At the HSEsol level, tetragonal In₂NP in #115 (at 2 GPa) shows a theoretical band gap of 0.00 eV.
At the WC level, spinel cadmium indium selenide in #227 shows a theoretical band gap of 0.00 eV. In the lab, CdIn2Se4 (P-42m) shows a band gap of 1.55 eV (photocurrent spectral response in a photoelectrochemical cell).
At the LDA level, monoclinic ordered In₀.₇₅Ga₀.₂₅P in #8 shows a theoretical band gap of 0.24 eV. In experiments on In0.75Ga0.25P (P63mc), the band gap is 1.6 eV (nanostructure, 10 K, photoluminescence assigned to band-to-band emission).
According to PBEsol, orthorhombic ordered WGe₀.₆Si₁.₄ in #42 (+0.75% biaxial strain in the (001) plane) has a theoretical band gap of 0.00 eV.